{"compound": "zinc-blende BP", "space_group": "F-43m", "experiment": "band gap = 2.1 eV (zincblende, 300 K)", "method": "GW (G0W0 from PBEsol)", "calculated Eg [eV]": 1.89}
{"compound": "rock-salt hafnium(III) nitride", "experiment": "shear modulus = 141 GPa (isotropic average), Young's modulus = 530 GPa (fcc), C11 = 679 GPa (295 K, neutron scattering), C12 = 119 GPa (295 K, neutron scattering)", "method": "DFT-PBEsol", "electronic density of states near the Fermi level (within about 0.2 eV) [states/eV per atom]": 0.300, "Fermi-surface average of vF [10⁵ m/s]": 11.00, "Hill-averaged shear modulus GH [GPa]": 170.3, "Young's modulus E in the Hill approximation [GPa]": 428.2, "c11 [GPa]": 657.0, "c12 [GPa]": 112.1}
{"compound": "YBi2O4Cl", "space_group": "P4/mmm", "method": "PET-OMat-S (machine-learned potential)", "isotropic average of the lattice thermal conductivity tensor at 300 K [W/(m·K)]": 5.223, "phonon thermal conductivity κph in the plane normal to c at 300 K [W/(m·K)]": 7.470, "κL,c(300 K) [W/(m·K)]": 0.731, "orientation-averaged phonon thermal conductivity at 300 K for isotopically pure material [W/(m·K)]": 5.240}
{"compound": "wurtzite BeO", "space_group": "P63mc", "experiment": "band gap = 10.4 eV", "method": "HSE03", "calculated Eg (direct) [eV]": 9.248}